At the BLYP level, CeCoIn5 (P4/mmm) (remark: in its own antiferromagnetic order) shows a net spin moment of 0.0 μB per atom.
According to HSE06+D3, ScCo2 (Fd-3m) (remark: in its own antiferromagnetic order) has a net spin moment of 0.0 μB per atom.
Experimentally, FeGe (cubic B20, P213) has a saturation moment per atom of 0.5 μB. At the optB86b-vdW level, hexagonal iron germanide (remark: in its own antiferromagnetic order) shows a net spin moment of 0.0 μB per atom.
According to r2SCAN+rVV10, triclinic CuWO4 (P-1) (remark: in its own antiferromagnetic order) has a net spin moment of 0.0 μB per atom.
At the PBE+D3 level, Sn₃Ce (Pm-3m, cubic) (remark: in its own antiferromagnetic order) shows a net spin moment of 0.0 μB per atom.
At the vdW-DF-cx level, CeAl2 (Fd-3m) shows a net spin moment of 0.3 μB per atom.
At the PBE0 level, zircon-type ytterbium orthovanadate shows a net spin moment of 0.2 μB per atom.
At the r2SCANh level, T′-phase neodymium cuprate (remark: in its own antiferromagnetic order; 4f moments left out) shows a net spin moment of 0.0 μB per atom.